First-principles data

Compound; Space group; Case; Method; Remark; Result; expt.
CdZnO2; Pmc21; (010) surface, 12.0 Å film; SevenNet-0 (machine-learned potential); -; surface energy σ 0.69 J/m2; -
sodium ruthenium platinum antimonide (Na4RuPtSb4); P-1, No. 2; point defect V_{Sb}^{0}, relative to the pure elements, supercell of 30 atoms; revTPSS; doubtful: it includes the strain energy of another functional's geometry; energy of formation 1.67 eV; -
AlGa3TeSeS2; -; sheet; MACE-MPA-0 (machine-learned potential); -; "average two-dimensional elastic modulus E2D 53.73 N/m; mixing enthalpy ΔH_mix with respect to Ga4TeSeS2 and Al4TeSeS2 in the same 2D structure -40.37 meV atom⁻¹"; -
W2As2IBr; Pm, No. 6; -; rev-vdW-DF2; -; formation energy 0.07 eV/atom; -
La2NiS4; I4/mmm; (100) surface, 4.7 Å film; GGA-PBE; -; surface energy σ 0.38 J/m2; -
zirconium tin selenide (ZrSnSe4); P2/m, No. 10; ultrathin sheet, 1-layer slab; r²SCAN; -; density of electronic states g(E) within roughly 0.2 eV on either side of the Fermi level 0.164 states/eV per atom; -
magnesium zinc aluminum oxide (MgZnAl4O8); F-43m, No. 216; point defect H_{i}^{0}, periodic cell with 28 atoms; HSE06@PBE; doubtful; calculated largest gap near EF 2.454 eV; -
AuSn2Sb2; C2/c; -; GGA-PBEsol; -; "lattice parameter a 12.00 Å; length of lattice vector b 6.421 Å; unit-cell parameter c 6.623 Å; density 8.969 g/cm^3; average distance from each atom to its closest neighbor 2.844 Å; interaxial angle β in the conventional cell 100.4 °"; -
SnSSe; P3m1, No. 156; point defect Se_{Sn}^{0} (site 1 of 2), periodic cell with 24 atoms; PBE+D3(BJ); -; "average outward displacement of the defect's nearest neighbors -0.020 Å; largest displacement of a host atom 0.038 Å"; -
barium silver tin selenide (BaAg2SnSe4); I222, No. 23; point defect Ag_{Sn}^{0}, periodic cell with 32 atoms; r²SCAN; -; "average outward displacement of the defect's nearest neighbors 0.042 Å; largest displacement of a host atom 0.181 Å"; -
NaBiAsBr; R3m; sheet, 1 layer; LDA; doubtful; ionisation energy 4.42 eV; -
cadmium zinc telluride (Cd2ZnTe3); I-4m2, No. 119; (100) face, film thickness 9.1 Å; GGA-PBE; -; ionisation energy 5.25 eV; -
SnGe2SeTe2; Cm, No. 8; point defect Au_{Ge} (site 1 of 2), 1 out of 8; r²SCAN; -; "calculated largest gap near EF 0.573 eV; calculated energy gap between occupied and unoccupied states 0.000 eV"; -
tantalum copper sulfide (Ta2CuS4); P3m1, No. 156; point defect P_{S} (site 3 of 4), 1 out of 16; PBE+D3(BJ); doubtful; density of electronic states g(E) within roughly 0.4 eV on either side of the Fermi level 0.411 states/eV per atom; -
BN (boron nitride); -; film with its surfaces parallel to the (110) planes, thickness ~9 Å, Ga replacing the outermost B atoms; GGA-PBE; -; "average distance from each atom to its closest neighbor 1.611 Å; vertical height h between the lowest and highest atoms 8.457 Å; dNN between a substituted site and the rest of the film 1.919 Å"; -
wurtzite aluminum phosphide; -; (10-10) face, film thickness 16.7 Å; r²SCAN; -; surface energy σ 0.93 J/m2; -
In2GaAl2Sb5; R3m; (11-20) surface, 4.5 Å film; PET-MAD-S 1.6 (machine-learned potential); -; surface energy σ 0.46 J/m2; -
NbN; -; (10-10) film, about 10 Å thick, with Ta for the outermost Nb; PBE+rVV10L; -; workfunction 4.22 eV; -
TlInSe2 (thallium indium diselenide); I4/mcm, No. 140; (101) face, film thickness 7.6 Å; PET-MAD-S 1.6 (machine-learned potential); -; surface energy σ 0.46 J/m2; -
MgSiO3 (magnesium metasilicate); R3c, No. 161; -; HSE; -; calculated minimum direct band gap 6.882 eV; MgSiO3 (enstatite, Pbca): band gap = 8.8 eV (300 K, normal-incidence specular reflectance)
Nb3Mo4 intermetallic; C2/m, No. 12; (001) face, film thickness 21.3 Å; r²SCAN+rVV10; -; workfunction 3.70 eV; -
vanadium tungsten silicide (VW2Si6); C2/m, No. 12; -; r²SCAN; -; formation energy -0.35 eV/atom; -
cadmium magnesium zinc selenide (CdMg4ZnSe6); P3m1, No. 156; -; HSE03; -; calculated bandgap energy 2.50 eV; -
GaP (gallium phosphide); -; (110) face, film thickness 7.7 Å; LDA; -; conduction band minimum below the vacuum level 4.45 eV; electron affinity = 3.74 eV ((110) face, photoemission ionisation energy less the band gap)
β-stannous fluoride; P212121, No. 19; (001) face, film thickness 16.3 Å; HSEsol; -; calculated minimum direct band gap 4.821 eV; -
hexagonal tungsten carbide; P-6m2, No. 187; -; r²SCAN; -; density of electronic states g(E) within roughly 0.4 eV on either side of the Fermi level 0.146 states/eV per atom; -
HfTiS2Se2; P-3m1, No. 164; point defect Br_{S}, doped with 25% bromine; LDA; -; density of electronic states g(E) within roughly 0.4 eV on either side of the Fermi level 0.422 states/eV per atom; -
ordered Bi2S1.5Te1.5; C2/m, No. 12; ultrathin sheet, 2L; r²SCAN+rVV10; -; calculated bandgap energy 0.28 eV; bulk Bi2S1.5Te1.5 (alloy, R-3m): band gap = 0.2 eV (ARPES at 10-80 K)
In3AlGa2P3As3; P31m, No. 157; (10-10) face, film thickness 18.5 Å; PET-OMAD-S+D3(BJ) (machine-learned potential); -; surface energy σ 0.73 J/m2; -
aluminum gallium magnesium oxide (AlGaMgO4); R3m, No. 160; point defect Mg_{Al}^{0}, periodic cell with 28 atoms; GGA-PBEsol; -; "average outward displacement of the defect's nearest neighbors 0.133 Å; largest displacement of a host atom 0.169 Å"; -
HfSSe; -; point defect S_{Se}^{0} in a sheet, relative to the pure elements, supercell of 36 atoms; GGA-PBEsol; -; energy of formation -0.44 eV; -
tantalum niobium nitride (TaNbN); P31m, No. 157; point defect S_{N} (site 1 of 2), 1 out of 9; r²SCAN; -; ΔE_sub 2.97 eV; -